In2 Te1 (P-3m1) / r²SCAN / G 16 GPa / modulus of elasticity 41 GPa
YHg (Pm-3m) / r²SCAN / V/N 25.4 Å3/atom; vs measured: volume 24.92 Å³/atom (diffraction)
Cd1 La2 O2 (I4/mmm) / r²SCAN (remark: the magnetic order is undecided) / magnetic moment per atom 0.05 μB per atom
antiperovskite Sc3InN (Pm-3m) / r²SCAN / theoretical density 4.94 g/cm³ / decomposition energy ΔEd (compound minus competing phases) -113 meV/atom / D(EF) 0.47 per eV per atom